{"formula": "FeTi2Ga2", "sg": "P4/mbm", "case": "(001) in-plane biaxial strain of +1.5%", "xc": "r²SCAN", "density of states within about 0.2 eV of the Fermi energy [states/eV per atom]": 0.629, "spin polarisation in the vicinity of the Fermi level [%]": 8.98, "largest atomic spin magnetic moment [μ_B]": 2.759}
{"formula": "Au2CuSn4", "sg": "C2/m", "xc": "r²SCAN", "density of states within about 0.2 eV of the Fermi energy [states/eV per atom]": 0.321}
{"formula": "L12 CoPt3", "case": "ε_[110] = +1.5%, uniaxial", "xc": "BEEF-vdW", "remark": "doubtful", "density of states within about 0.2 eV of the Fermi energy [states/eV per atom]": 1.393, "mean Fermi speed [10⁵ m/s]": 3.048, "spin polarisation in the vicinity of the Fermi level [%]": -40.67, "total energy per atom referenced to zero strain [meV atom⁻¹]": 2.253}
{"formula": "UCoP2", "sg": "P4/nmm", "xc": "rMS-RPBEl", "density of states within about 0.2 eV of the Fermi energy [states/eV per atom]": 1.312, "spin polarisation in the vicinity of the Fermi level [%]": 66.09, "largest atomic spin magnetic moment [μ_B]": 1.475}
{"formula": "Sn2Se3Te", "sg": "P3m1", "xc": "TPSS", "density of states within about 0.2 eV of the Fermi energy [states/eV per atom]": 0.516}
{"formula": "USb2", "sg": "P4/nmm", "xc": "TASK", "remark": "not the ground state", "density of states within about 0.2 eV of the Fermi energy [states/eV per atom]": 1.222, "spin polarisation in the vicinity of the Fermi level [%]": 77.57, "largest atomic spin magnetic moment [μ_B]": 2.157, "experimental value": "ordered moment 1.88 μB (for U)"}
{"formula": "CoIr3", "sg": "Pm-3m", "case": "-2.4% biaxial strain in the (001) plane", "xc": "GGA-PBEsol", "density of states within about 0.2 eV of the Fermi energy [states/eV per atom]": 1.370, "mean Fermi speed [10⁵ m/s]": 4.112, "total energy per atom referenced to zero strain [meV atom⁻¹]": 31.45, "avg. in-plane stress (+ = tension) [GPa]": -16.63}
{"formula": "Ge3SiC2", "sg": "Cm", "case": "at p = 2.5 GPa", "xc": "r2SCAN-L", "density of states within about 0.2 eV of the Fermi energy [states/eV per atom]": 0.060}
{"formula": "Cr3Al2C2", "sg": "Cmmm", "xc": "GGA-PBEsol", "remark": "not the ground state", "density of states within about 0.2 eV of the Fermi energy [states/eV per atom]": 0.834, "spin polarisation in the vicinity of the Fermi level [%]": 12.84, "largest atomic spin magnetic moment [μ_B]": 1.655}
{"formula": "Cu3GaTe4", "sg": "I-42m", "case": "constrained to the Ag3GaTe4 lattice", "xc": "r²SCAN", "density of states within about 0.2 eV of the Fermi energy [states/eV per atom]": 0.760, "G_VRH [GPa]": 15.33, "aggregate Young's modulus Y (VRH) [GPa]": 37.61, "elastic tensor component C11 [GPa]": 36.56, "elastic tensor component C12 [GPa]": 16.05, "elastic tensor component C13 [GPa]": 15.79}
{"formula": "InBP2", "sg": "P3m1", "xc": "DFT-LDA", "density of states within about 0.2 eV of the Fermi energy [states/eV per atom]": 0.147}
{"formula": "Ru2RhAgAl6", "sg": "Amm2", "xc": "HSE", "density of states within about 0.2 eV of the Fermi energy [states/eV per atom]": 0.240}
{"formula": "Fe2SbO", "sg": "Imma", "xc": "GGA-PBEsol", "density of states within about 0.2 eV of the Fermi energy [states/eV per atom]": 1.001, "largest atomic spin magnetic moment [μ_B]": 2.288}
{"formula": "Sr3IrO6", "sg": "Fm-3m", "xc": "TPSS", "density of states within about 0.2 eV of the Fermi energy [states/eV per atom]": 0.238, "spin polarisation in the vicinity of the Fermi level [%]": 43.60, "largest atomic spin magnetic moment [μ_B]": 1.559}
{"formula": "VPd2", "sg": "Immm", "case": "(010) in-plane biaxial strain of -2%", "xc": "r²SCAN", "density of states within about 0.2 eV of the Fermi energy [states/eV per atom]": 0.763, "mean Fermi speed [10⁵ m/s]": 4.461, "total energy per atom referenced to zero strain [meV atom⁻¹]": 6.789, "avg. in-plane stress (+ = tension) [GPa]": -4.274}
{"formula": "RhPt3", "sg": "Pm-3m", "xc": "HSE", "density of states within about 0.2 eV of the Fermi energy [states/eV per atom]": 1.365, "mean Fermi speed [10⁵ m/s]": 3.868}
{"formula": "CrFe3", "sg": "Pm-3n", "xc": "WC", "remark": "doubtful", "density of states within about 0.2 eV of the Fermi energy [states/eV per atom]": 0.795, "spin polarisation in the vicinity of the Fermi level [%]": -41.69, "largest atomic spin magnetic moment [μ_B]": 2.299}
{"formula": "Rh6Pt", "sg": "C2/m", "case": "ε_[010] = +0.8%, uniaxial", "xc": "HSE", "density of states within about 0.2 eV of the Fermi energy [states/eV per atom]": 0.898, "total energy per atom referenced to zero strain [meV atom⁻¹]": 0.904, "uniaxial stress (tension positive) [GPa]": 2.659}
{"formula": "Ag2As2SeS5", "sg": "Cm", "case": "at p = 3 GPa", "xc": "GGA-PBEsol", "density of states within about 0.2 eV of the Fermi energy [states/eV per atom]": 0.419}
{"formula": "TaNi3AlGa", "sg": "P4mm", "xc": "MS-PBEl", "density of states within about 0.2 eV of the Fermi energy [states/eV per atom]": 0.688}
{"formula": "Ti3Fe2Pd", "sg": "P4/mmm", "xc": "GGA-PBEsol", "density of states within about 0.2 eV of the Fermi energy [states/eV per atom]": 0.680, "G_VRH [GPa]": 75.23, "aggregate Young's modulus Y (VRH) [GPa]": 199.8, "elastic tensor component C11 [GPa]": 360.7, "elastic tensor component C12 [GPa]": 79.99, "elastic tensor component C13 [GPa]": 139.8}
{"formula": "Sc5P4S", "sg": "I4/mmm", "case": "at p = 6 GPa", "xc": "HSE", "density of states within about 0.2 eV of the Fermi energy [states/eV per atom]": 0.148}
{"formula": "YSc4Ni5", "sg": "P4/mmm", "case": "constrained to the YSc4Ir5 lattice", "xc": "vdW-DF2", "remark": "doubtful", "density of states within about 0.2 eV of the Fermi energy [states/eV per atom]": 0.760}
{"formula": "LaFeGa5", "sg": "P4/mmm", "case": "on the lattice of UFeGa5", "xc": "PBEsol+SOC", "density of states within about 0.2 eV of the Fermi energy [states/eV per atom]": 0.469}